Simulation summary

Calculations on GeIrF6 (space group R-3) with SevenNet-l3i5 (machine-learned potential) yield a lowest optical phonon at the zone centre (negative if imaginary) of 87.14 cm⁻¹. With r²SCAN+D4, we obtain for K2NiF4-type calcium orthosilicate (+1% biaxial strain in the (100) plane) an energy relative to the unstrained cell of 2.221 meV/atom and a mean in-plane stress, positive in tension of 3.331 GPa. Calculations on HfSn3S3Se5 (space group P3m1) with HSE06+D3(BJ) yield a lowest optical phonon at the zone centre (negative if imaginary) of 18.22 cm⁻¹. With DFT-PBEsol, we obtain for ZnGeO3 (space group Amm2) (+2.4% uniaxial strain along [010]) (remark: without LO-TO splitting) a highest zone-center phonon frequency of 789 cm-1. With DFT-HSE06, we obtain for LiCdSeCl (space group R3m) a theoretical band gap of 2.55 eV. With DFT-PBEsol, we obtain for Ca6SnO8 (space group Fm-3m) a hole mass (harmonic mean over directions) of 1.038 m_e, a shear modulus (Hill average) of 68.24 GPa, a Young's modulus (Hill average) of 168.6 GPa, an elastic constant C11 of 201.1 GPa and an elastic constant C12 of 58.64 GPa. Calculations on Sc3InN4 (space group Pm-3m) (at 6 GPa) with DFT (LDA) yield a theoretical smallest direct gap of 0.601 eV. Calculations on TiGeSi (space group Fdd2) with PET-OMAD-S (machine-learned potential) yield a volume of 14.6 Å³/atom. Calculations on monoclinic yttrium sesquioxide (space group C2/m) (+1.12% shear strain between [100] and [010]) with DD-RSH-CAM yield a theoretical band gap of 7.04 eV. In the lab, unstrained Y2O3 (Ia-3) shows a band gap of 5.8 eV. Calculations on ordered Pt2Ge0.5Si0.5 (space group P4/mmm) with HISS yield a density of states within about 0.2 eV of the Fermi level of 0.188 states/eV per atom. With DFT-PBEsol, we obtain for AlInPBi (space group Pmm2) a density of states within about 0.2 eV of the Fermi level of 0.056 states/eV per atom, a shear modulus (Hill average) of 23.13 GPa, a Young's modulus (Hill average) of 60.62 GPa, a Poisson's ratio (Hill average) of 0.310, a longitudinal speed of sound in a polycrystal of 3.866 km/s and a transverse speed of sound in a polycrystal of 2.028 km/s. With PET-OMat-S (machine-learned potential), we obtain for Ni5Au (space group P4/mmm) an elastic constant C44 of 97.33 GPa, a Poisson's ratio (Hill average) of 0.348, a longitudinal speed of sound in a polycrystal of 4.898 km/s, a transverse speed of sound in a polycrystal of 2.364 km/s and an elastic Debye temperature of 345.2 K. With PET-OMat-S (machine-learned potential), we obtain for Sr2Al3Ge (space group Pmm2) a shear modulus (Hill average) of 33.49 GPa, a Young's modulus (Hill average) of 79.50 GPa, a Poisson's ratio (Hill average) of 0.187, a longitudinal speed of sound in a polycrystal of 5.091 km/s, a transverse speed of sound in a polycrystal of 3.159 km/s and an elastic Debye temperature of 345.1 K. Calculations on Hg5SSeTe3 (space group R3m) (+2% uniaxial strain along [0001]) with Stillinger-Weber (force field) yield a volume of 30.9 Å³/atom. With DFT-HSE06, we obtain for Zr4RuCu (space group Cmmm) (+1% biaxial strain in the (100) plane, other dimensions held) a density of states within about 0.2 eV of the Fermi level of 0.519 states/eV per atom, an energy relative to the unstrained cell of 3.581 meV/atom and a mean in-plane stress, positive in tension of 2.871 GPa. Calculations on MgZn2O3 (space group I-4m2) (-2.25% biaxial strain in the (110) plane) with DFT-r2SCAN yield a lattice constant a of 3.253 Å, a lattice constant c of 13.25 Å, a density of 4.815 g/cm³, a mean distance to the nearest neighbour of 1.963 Å, a shortest distance from Mg to its first shell of neighbours of 1.954 Å and a longest distance from Mg to its first shell of neighbours of 1.954 Å. Calculations on ordered Hf0.5Ti1.5Ge (space group I4mm) with PET-OMAD-S (machine-learned potential) (remark: without LO-TO splitting) yield a highest zone-center phonon frequency of 321 cm-1. With PBEsol+D3(BJ), we obtain for CaAl2C2 (space group P-3m1) a theoretical band gap of 0.71 eV. With DFT (LDA), we obtain for Au2CuPS4 (space group I-4) a hole mass (harmonic mean over directions) of 0.673 m_e. With SevenNet-0 (machine-learned potential), we obtain for La3GdY4Bi4 (space group C2/m) a transverse speed of sound in a polycrystal of 1.565 km/s and an elastic Debye temperature of 166.5 K. With MS2, we obtain for rocksalt cadmium(II) selenide (+2.4% biaxial strain in the (110) plane) a volume of 23.3 Å³/atom. As measured, unstrained CdSe (P63mc) has a volume of 28.05 Å³/atom (diffraction). With SevenNet-l3i5 (machine-learned potential), we obtain for AgTlSe (space group Pnma) a volume of 25.6 Å³/atom. Experiment gives it a volume of 25.11 Å³/atom (diffraction). Calculations on ordered YSb0.5As0.5 (space group P4/mmm) with PET-OMAD-S (machine-learned potential) yield a bulk modulus of 76 GPa. With DFT (LDA), we obtain for Zn2Cd2SSe2Te (space group Cm) (remark: doubtful: it includes the strain energy of another functional's geometry) a formation energy of -0.54 eV/atom. Calculations on Ba2SrCaSe4 (space group P2/m) (on the lattice of Ba2SrCaTe4) with DFT-HSE06 yield a theoretical band gap of 3.03 eV. Calculations on In4AuAs5 (space group Imm2) with DFT-HSE06 yield a formation energy of -0.16 eV/atom. Calculations on KCdClBr2 (space group P21/m) with MACE-MPA-0 (machine-learned potential) (remark: doubtful: it relaxed to a cell whose proportions differ from the given one's by over 8%) yield a shear modulus (Hill average) of 4.34 GPa, a Young's modulus (Hill average) of 11.25 GPa, a Poisson's ratio (Hill average) of 0.297, a longitudinal speed of sound in a polycrystal of 2.104 km/s, a transverse speed of sound in a polycrystal of 1.131 km/s and an elastic Debye temperature of 116.1 K. Calculations on aluminium monoselenide (space group R-3m) with HSE06+D3(BJ) yield a theoretical band gap of 1.64 eV. Calculations on CdPbPAs (space group R3m) with DFT-PBEsol (remark: metallic, and in good metals electrons carry most of the heat; the lattice part leaves out scattering by electrons, so may be too high) yield a lowest optical phonon at the zone centre (negative if imaginary) of 37.40 cm⁻¹, a mean lattice thermal conductivity at 300 K of 8.622 W/(m K), a lattice thermal conductivity across the c axis at 300 K of 10.05 W/(m K), a lattice thermal conductivity along the c axis at 300 K of 5.771 W/(m K) and a mean lattice thermal conductivity at 300 K with a single isotope of each element of 8.719 W/(m K). With HSE12, we obtain for germanium(IV) oxide (space group Pbca) (on the lattice of TiO2) a theoretical smallest direct gap of 3.379 eV. Measurements on unstrained GeO2 (rutile, P42/mnm) find a band gap of 4.68 eV. With PBEsol+DMFT, we obtain for SrRh2GeAs (space group Fmm2) a largest lasting moment of a d shell in the paramagnet of 0.067 μB, a largest instantaneous moment of a d shell of 1.175 μB and a mass enhancement of the quasiparticles of 1.083. With PBEsol+D3(BJ), we obtain for InSb3P2As2 (space group Cm) (on the lattice of InGa3P2As2) a density of states within about 0.2 eV of the Fermi level of 0.387 states/eV per atom.